{"formula": "tetragonal SiS2", "sg": "I-42d", "case": "(110) surface, 11.7 Å film", "xc": "HSEsol", "computed band gap [eV]": 3.42}
{"formula": "monoclinic ordered Hf₀.₆Zr₀.₄S₂", "sg": "#12", "case": "ultrathin sheet, 1 layer", "xc": "rev-vdW-DF2", "computed band gap [eV]": 1.16}
{"formula": "orthorhombic ordered Sn₀.₅Ge₀.₅N", "sg": "#46", "case": "(0 1 0) facet, 11.7 Å film", "xc": "HSE06", "computed band gap [eV]": 1.26}
{"formula": "rhombohedral aluminum carbide", "case": "(11-20) facet, 5.0 Å film", "xc": "PBE", "computed band gap [eV]": 0.27, "lab value": "bulk Al4C3 (R-3m): band gap 2.3 eV (single crystal, optical absorption)"}
{"formula": "rock salt sodium bromide", "sg": "#225", "xc": "LDA", "computed band gap [eV]": 4.10, "lab value": "band gap 7.1 eV"}
{"formula": "α-cristobalite silica", "sg": "#92", "xc": "HSE06", "computed band gap [eV]": 7.25, "lab value": "SiO2 (phase not stated): band gap 9.0 eV (indirect)"}
{"formula": "orthorhombic Cs₂PbCdBr₃Cl₃", "sg": "#65", "xc": "r²SCAN", "computed band gap [eV]": 2.16}
{"formula": "tetragonal tellurium dioxide", "sg": "#96", "case": "(1 0 1) facet, 8.1 Å film", "xc": "HSE06", "computed band gap [eV]": 3.47, "lab value": "bulk TeO2 (α, P41212): optical gap 3.75 eV"}
{"formula": "hexagonal indium monotelluride", "sg": "#187", "case": "ultrathin sheet, 1 layer", "xc": "HSE06+D3(BJ)", "computed band gap [eV]": 2.35, "lab value": "InTe (P63/mmc): band gap 2.1 eV (film, 1 layer, scanning tunnelling spectroscopy)"}
{"formula": "tetragonal yttrium tetraboride", "sg": "#127", "case": "(1 0 0) facet, 3.5 Å film", "xc": "r²SCAN", "computed band gap [eV]": 0.00, "lab value": "bulk YB4 (tetragonal, P4/mbm): band gap 0 eV (a metal, no gap)"}
{"formula": "zinc-blende InP", "sg": "F-43m", "xc": "revPBE+D3(BJ)", "computed band gap [eV]": 0.53, "lab value": "band gap 1.35 eV (sphalerite, at Γ)"}
{"formula": "C38-type manganese aluminum germanide", "case": "(1 0 0) facet, 3.8 Å film", "xc": "PBEsol", "computed band gap [eV]": 0.00, "lab value": "bulk MnAlGe (P4/nmm): band gap 0 eV (metallic, no gap)"}
{"formula": "fcc copper", "case": "(0 0 1) facet, 8.9 Å film", "xc": "LDA", "computed band gap [eV]": 0.00, "lab value": "bulk Cu (Fm-3m): band gap 0 eV (a metal, no gap)"}
{"formula": "orthorhombic ordered Sn₀.₅Si₀.₅O₂", "sg": "#18", "case": "(0 1 0) facet, 7.4 Å film", "xc": "r²SCAN", "computed band gap [eV]": 2.25}
{"formula": "2H-Si₀.₅Ge₀.₅", "case": "(11-20) facet, 3.9 Å film, hydrogen-capped", "xc": "HSE06@PBE", "computed band gap [eV]": 3.75, "lab value": "Si0.5Ge0.5 (alloy, amorphous): optical gap 1.45 eV (film, hydrogenated a-Si,Ge:H, about 50 at.% Ge, glow discharge, Tauc plot)"}
{"formula": "monoclinic ordered WS₀.₅Se₁.₅", "sg": "#10", "case": "ultrathin sheet, 1 layer", "xc": "PBE0@PBE", "computed band gap [eV]": 2.87}
{"formula": "tetragonal titanium dioxide", "sg": "#137", "xc": "HSE06", "computed band gap [eV]": 3.98, "lab value": "TiO2 (anatase, I41/amd): band gap 3.2 eV"}
{"formula": "rhombohedral ordered GaP₀.₂As₀.₈", "sg": "#160", "xc": "PBE", "computed band gap [eV]": 0.68, "lab value": "GaP0.2As0.8 (alloy, F-43m): band gap 1.67 eV (polycrystal, 1e+17 carriers per cm³, 300 K, direct, electroreflectance)"}
{"formula": "orthorhombic HfTiNbN₃ (hafnium titanium niobium nitride)", "sg": "#44", "case": "(0 1 0) facet, 8.7 Å film", "xc": "PBE", "computed band gap [eV]": 0.00}
{"formula": "rock-salt CaO", "sg": "Fm-3m", "xc": "HSE06@PBE", "computed band gap [eV]": 5.61, "lab value": "band gap 7.0 eV (NaCl type, approximate value)"}
{"formula": "tetragonal YScAl₂N₄ (yttrium scandium aluminum nitride)", "sg": "#119", "xc": "r²SCAN", "computed band gap [eV]": 1.43}
{"formula": "Sb2Se3", "sg": "Pnma", "case": "sheet, 2 layers", "xc": "LDA", "computed band gap [eV]": 0.64, "lab value": "bulk Sb2Se3 (orthorhombic, Pnma): band gap 1.2 eV (0 K, approximate)"}
{"formula": "monoclinic Co₂SbAsSe₂", "sg": "#4", "case": "(0 0 1) facet, 11.6 Å film", "xc": "LDA", "computed band gap [eV]": 0.18}
{"formula": "tetragonal ordered Mg₀.₇₅Zn₀.₂₅O", "sg": "#139", "case": "(1 0 0) facet, 6.4 Å film", "xc": "HSE06@PBE", "computed band gap [eV]": 3.93}
{"formula": "trigonal InAl₂P₃ (indium aluminum phosphide)", "sg": "#156", "case": "(11-20) facet, 4.0 Å film", "xc": "PBE+D3", "computed band gap [eV]": 2.19}
{"formula": "LiAg", "case": "(110) film, about 11 Å thick, with Gd for the outermost Li", "xc": "PBEsol", "computed band gap [eV]": 0.00}
{"formula": "wurtzite GaN", "sg": "P63mc", "case": "(10-10) surface, 11.2 Å film", "xc": "HSE06@PBE", "computed band gap [eV]": 2.64, "lab value": "bulk GaN (hexagonal, P63mc): band gap 3.5 eV (0 K)"}
{"formula": "tetragonal Tl₂ScAlF₈ (thallium scandium aluminum fluoride)", "sg": "#139", "xc": "B3LYP", "computed band gap [eV]": 6.05}
{"formula": "rhombohedral graphite (C)", "sg": "R-3m", "xc": "LDA", "remark": "doubtful: the gap is so narrow that the bands may be crossed or inverted", "computed band gap [eV]": 0.03, "lab value": "C (diamond, Fd-3m): band gap 5.48 eV (298 K)"}
{"formula": "Sc3In3Ga2BAl3N12", "sg": "P3", "xc": "HSE06", "computed band gap [eV]": 2.37}
{"formula": "m-zirconia", "case": "(0 0 1) facet, 5.2 Å film", "xc": "PBE0@PBE", "computed band gap [eV]": 6.64, "lab value": "bulk ZrO2 (monoclinic, P21/c): band gap 5.83 eV (direct)"}
{"formula": "rhombohedral HfZrTiSe₆ (hafnium zirconium titanium selenide)", "sg": "#146", "xc": "RPBE", "computed band gap [eV]": 0.00}